Debye temperature, by material and method

YCu2 (Imma). Calculations give 216 K with r²SCAN. Experiment gives 236 K (polycrystal, calorimetric, heat capacity fit).

LaNiGa2 (Cmcm). Calculations give 288 K with r²SCAN. In the lab it is 294 K (polycrystal, calorimetric, C/T = γ + βT² fit just above Tc).

MnP-type PtGe. Calculations give 281.5 K with GGA-PBEsol, 282 K with r2SCAN, from the elastic constants and 283 K with r²SCAN. Experiment gives 274 K (orthorhombic MnP-type, ceramic, calorimetric, low-temperature specific heat fit below 6 K).

TaMn2 (P63/mmc). Calculations give 430 K with r²SCAN. Experiment gives 370 K (polycrystal, calorimetric, low-temperature).

FeCr2Te4 (C2/m). Calculations give 238 K with r²SCAN. Experiment gives 199 K (single crystal, calorimetric, T^3 term of the heat capacity).

CsFe2Se3 (Cmcm). Calculations give 176 K with r2SCAN+rVV10. Experiment gives 164 K (single crystal, calorimetric, T^3 term of the low-temperature specific heat).

PdTe2 (P-3m1). Calculations give 189.7 K with rVV10, 213.9 K with r2SCAN+D3(BJ) and 221.9 K with GGA-PBEsol. Measurements give 212 K (layered transition metal dichalcogenide, single crystal, calorimetric, relaxation calorimetry).

dhcp Pr (P63/mmc). Calculations give 158 K with r²SCAN. In the lab it is 153 K (α, from elastic constants, at 0 K) and 152 K (compiled low-temperature limit).

RhGe (Pnma). Calculations give 347 K with r²SCAN. In the lab it is 303 K (orthorhombic MnP-type, ceramic, calorimetric, low-temperature specific heat fit below 6 K).

orthorhombic Mo2C. Calculations give 595 K with r²SCAN. Measurements give 473 K (α-Mo2C, orthorhombic, calorimetric, carbon ordered, low-temperature heat capacity) and 559 K (polycrystal, from elastic constants, ultrasonic pulse-echo).

RbNa2Si17 (Fd-3m). Calculations give 572 K with r²SCAN. In the lab it is 400 K (type-II clathrate, single crystal, single-crystal X-ray diffraction).

LaRh2As2 (P4/nmm). Calculations give 305 K with r²SCAN. Measurements give 300 K (tetragonal CaBe2Ge2-type, single crystal, calorimetric, relaxation calorimetry).

cubic SrF2 (Fm-3m). Calculations give 374 K with PBE0, 386.3 K with DFT-LDA and 372 K with HSE. Measurements give 372.8 K (fluorite, 300 K, from elastic constants, Hill average of single-crystal constants, ultrasonic pulse), 378 K (cubic, single crystal), 380 K and 374.7 K (fluorite, 298 K, from elastic constants, Hill average of single-crystal constants, ultrasonic pulse).

rock-salt NiO. Calculations give 524 K with GGA-PBEsol, 632 K with HSE and 632 K with PBE0. Measurements give 579 K (298 K, from elastic constants, sound velocities), 595 K (NaCl-type, T -> 0 K) and 578 K (NaCl structure, from elastic constants, from measured elastic constants).

C40 VSi2 (P6422). Calculations give 813.4 K with GGA-PBEsol, 850 K with PBE0 and 839 K with HSE. Experiment gives 560 K (calorimetric) and 660 K (calorimetric, low-temperature specific heat).

CdIn2S4 (Fd-3m). Calculations give 250.4 K with PET-OMat-S (machine-learned potential), 265 K with r²SCAN and 257.9 K with GGA-PBEsol. Measurements give 480 K (200 K, calorimetric, effective value from heat capacity at this temperature).